Simulation summary

With AMSET (on r²SCAN's bands), we obtain for monoclinic Y3In3Sb2O14 (No. 12) (wavelength: 248, thickness: 2000, diameter: 50, bias: 3, gap: HSE06, bands: semilocal) a μe in the photodiode of 75.1 cm²/(V s) and a μh (photodiode) of 5.8 cm²/(V s).
Calculations on tetragonal Cu2MgGeTe4 (No. 121) with AMSET without the carriers' screening of phonons (r²SCAN's bands fitted to HSE06's, with spin-orbit coupling) yield a μh (AMSET, 600 K) of 145 cm²/(V s), a peak thermoelectric power factor (PF) for holes calculated with AMSET at 600 K of 34.2 μW/(cm K²), a Seebeck coefficient calculated with AMSET at 600 K and a hole concentration of 10¹⁹ cm⁻³ of 353 μV/K, a ZT_max (p-type, T = 600 K, κph assumed) of 1.17, a hole drift mobility along the second-best axis at T = 600 K from AMSET of 135 cm²/(V s) and a hole POP scattering rate at 600 K (undoped crystal) of 22.0 per ps.
With r2SCAN meta-GGA, we obtain for triclinic Ti13Co2 (No. 2) a calculated VBM–CBM gap of 0.0 eV.
With DFT (PBEsol), we obtain for the (100) surface of HfTiNb3Tc (P4mm) an E_surf of 2.4 J m-2.
Calculations on SnSiF6 (R-3m) with G0W0 with the Bethe-Salpeter equation (from r²SCAN) yield a lowest direct exciton energy (G0W0+BSE) of 7.65 eV and a calculated exciton binding energy Eb accounted for in the optical band gap of 1.06 eV.
With r2SCAN meta-GGA, we obtain for tetragonal MnAl2CrN4 (No. 82) a cell volume per atom of 11 Å³ per atom.
Calculations on tetragonal Zr3Zn (No. 123) with r2SCAN meta-GGA yield a cell volume per atom of 21 Å³ per atom.
Calculations on Co3Ge4Si3 (Im-3m) with PBEsol with spin-orbit coupling yield a band gap Eg calculated using PBEsol with SOC of 0.00 eV.
With r²SCAN+rVV10, we obtain for Hg5Bi2 (R-3m) a calculated VBM–CBM gap of 0.0 eV.
With r²SCAN+U, we obtain for triclinic Cs5CuNi2Al2O10 (No. 1) a crystallographic density Dx of 4.21 g/cm3 and an E_hull (compound itself excluded from the hull) of 44 meV/atom.
With r2SCAN meta-GGA, we obtain for orthorhombic Ba10Au5Al (No. 42) a spectral width of the hyperbolic region of 0.00 eV, a CIELAB chroma of 14, a perceptual lightness L* of 80, a CIELAB a* of 1, a CIELAB b* of 14 and a minimum plasma energy over polarizations of 1.42 eV.
Calculations on Sn2AsTe (R-3m) (start: r²SCAN) with G0W0 from r²SCAN yield an inelastic lifetime τ of 2 eV electrons in the G0W0 approximation of 15.2 fs, a λ_IMFP of electrons at an energy of 2 eV (G0W0) of 18.4 nm, a G0W0 quasiparticle lifetime of holes 2 eV below the Fermi level of 8.2 fs, a G0W0 hole inelastic mean free path at 2 eV of 7.7 nm and a λ_IMFP of electrons at an energy of 5 eV (G0W0) of 2.8 nm.
With DFT-LDA, we obtain for YNiGa2 (Cmcm) a cell volume per atom of 16 Å³ per atom. Measurements on it find a volume of 17.18 Å³/atom (diffraction).
With Boltzmann equation in r²SCAN, with Al's mass set to 69.7, we obtain for orthorhombic ZnAl2GeN4 (No. 31) (temperature: 300, grain: 20, mass of: Al, mass: 69.7) a directionally averaged κL at 300 K from the r2SCAN phonon BTE with one element's mass altered of 93.35 W m-1 K-1, a maximum directional κL at 300 K from the r2SCAN phonon Boltzmann transport equation with one element's mass modified of 100.00 W m-1 K-1, a smallest principal component of the lattice thermal conductivity tensor at 300 K from the Boltzmann transport equation with r²SCAN and a modified mass for one element of 89.39 W m-1 K-1, a ratio of maximum to minimum directional lattice thermal conductivity at 300 K from the Boltzmann transport equation with r2SCAN and an altered atomic mass for one element of 1.12, a direction-averaged κL at 300 K without isotope scattering (r2SCAN phonon BTE, modified atomic mass for one element) of 100.17 W m-1 K-1 and a r²SCAN BTE mode-averaged phonon linewidth normalized by frequency at 300 K with mass substitution on one element of 0.44 %.
With r²SCAN+rVV10, we obtain for LaY3Rh3PtSbTe3 (Amm2) (temperature: 300) a r2SCAN-BTE phonon thermal conductivity at 300 K, maximised over all directions of 2.21 W m-1 K-1, a Tr(κL)/3 of the isotopically pure material at 300 K (BTE, r2SCAN functional) of 1.81 W m-1 K-1, a fractional four-phonon contribution to the inverse lifetime of heat-carrying phonons at 300 K from Boltzmann transport theory at the r2SCAN level of 12.9 %, a κ-weighted median phonon MFP (r2SCAN, BTE, 300 K) of 22.5 nm, a BTE-calculated LTC along the a axis at 300 K using r2SCAN of 2.21 W m-1 K-1 and a κL along b at 300 K (r2SCAN, phonon BTE) of 1.54 W m-1 K-1.
Calculations on rhombohedral NiMnO2 (No. 166) (temperature: 300, grain: 20) with HSE06 hybrid DFT (remark: without scattering by spins) yield a lattice thermal conductivity (LTC) along the highest-LTC direction, HSE06-BTE, 300 K of 17.90 W m-1 K-1, a HSE06-BTE average κ_lat at 300 K with no isotope scattering of 16.66 W m-1 K-1, a lattice thermal conductivity κa at 300 K (Boltzmann transport, HSE06 hybrid functional) of 15.78 W m-1 K-1, a BTE-calculated LTC along the b axis at 300 K using HSE06 of 15.78 W m-1 K-1 and a lattice thermal conductivity along the c axis at 300 K (BTE, HSE06) of 17.90 W m-1 K-1.